MgCu2-type LuAl₂ by r2SCAN meta-GGA → lattice constant a 7.705 Å; vs observed: a = 7.742 Å (Cu2Mg type)
SnGe₅Si₂ in P3m1, no. 156, tin-site gallium, 1 in 4 by DFT (PBE) → lattice constant a 4.066 Å, lattice constant c 13.43 Å, mean distance from the doped site to its 4 nearest neighbours 2.451 Å, change in volume per atom -1.618 %
Na6ZnSe4 in P63mc by DFT (PBEsol) → lattice constant a 9.277 Å, lattice constant c 7.094 Å; vs observed: a = 9.311 Å (300 K, powder XRD)
Ba₂ScTaO₆ in Amm2, no. 38, oxygen-site chlorine (next to 2 Ta), 1 in 18 by DFT (PBE) → lattice constant a 8.382 Å, lattice constant b 5.991 Å, lattice constant c 5.988 Å, mean distance from the doped site to its 2 nearest neighbours 2.522 Å, change in volume per atom 3.371 %
Nb₂Cr₂CN in P4mm, no. 99, chromium-site titanium (next to 1 C), 1 in 8 by DFT (PBEsol) → lattice constant a 3.055 Å, lattice constant c 7.232 Å, mean distance from the doped site to its nearest neighbour 2.113 Å, change in volume per atom 1.428 %
In₅AlAs₆ in P3m1, no. 156, indium-site cadmium (site 1 of 5), 1 in 15 by DFT-LDA → lattice constant a 4.204 Å, lattice constant c 20.59 Å, mean distance from the doped site to its 4 nearest neighbours 2.567 Å, change in volume per atom -0.427 %
PbSnSTe in R3m, no. 160 by DFT (PBE) → lattice constant a 4.387 Å, lattice constant c 21.61 Å, density 6.713 g/cm³, mean distance to the nearest neighbour 3.018 Å, shortest distance between two atoms 2.954 Å
Ti₃Si₃N₈ in P6̄, no. 174, titanium-site aluminum, 1 in 6 by DFT (PBEsol) → lattice constant a 8.030 Å, lattice constant c 3.013 Å, mean distance from the doped site to its 4 nearest neighbours 1.862 Å, change in volume per atom -0.727 %
HgZnTe₂ in P3m1, no. 156, tellurium-site phosphorus (site 6 of 6), 5.56% P by DFT (PBE) → lattice constant a 4.463 Å, lattice constant c 22.28 Å, mean distance from the doped site to its 4 nearest neighbours 2.414 Å, change in volume per atom -2.596 %
CoNiIn2 in P4/mmm by DFT (PBEsol) → lattice constant a 3.111 Å, lattice constant c 6.107 Å, density 9.757 g/cm³, mean distance to the nearest neighbour 2.675 Å, mean distance from In to its 8 nearest neighbours 2.678 Å
WMoN₂ in P6̄m2, no. 187, under +1% of biaxial strain in the (0001) plane by DFT (PBE) → lattice constant a 2.901 Å, lattice constant c 5.732 Å
Si, substitutional gallium dopant, 1 in 54 by DFT (PBEsol) → lattice constant a 5.439 Å, mean distance from the doped site to its 4 nearest neighbours 2.374 Å, change in volume per atom 0.230 %
ZrSnSe₄ in P3̄m1, no. 164 by PBE+D3(BJ) → lattice constant a 3.788 Å, lattice constant c 12.09 Å
hexagonal NiSe in P63/mmc by r2SCAN meta-GGA → lattice constant a 3.652 Å, lattice constant c 5.262 Å, density 7.522 g/cm³, mean distance to the nearest neighbour 2.485 Å, shortest distance between two atoms 2.485 Å; vs observed: a = 3.661, c = 5.356 Å (NiAs type (β), 293 K, Ni-rich phase boundary, cooled from 550 °C, X-ray powder diffraction), density = 7.2 g/cm³ (hexagonal, 298 K)
CeAl₂ in Fd3̄m, no. 227 by DFT (PBEsol) → lattice constant a 7.863 Å; vs observed: a = 8.05 Å (diffraction)
beta-GaAlO3 in C2/m, N substituting for O (next to 3 Al and 1 Ga), 16.7% N by DFT (PBE) → lattice constant a 12.49 Å, lattice constant b 2.989 Å, lattice constant c 5.808 Å, mean distance from the doped site to its 4 nearest neighbours 2.011 Å, change in volume per atom 2.544 %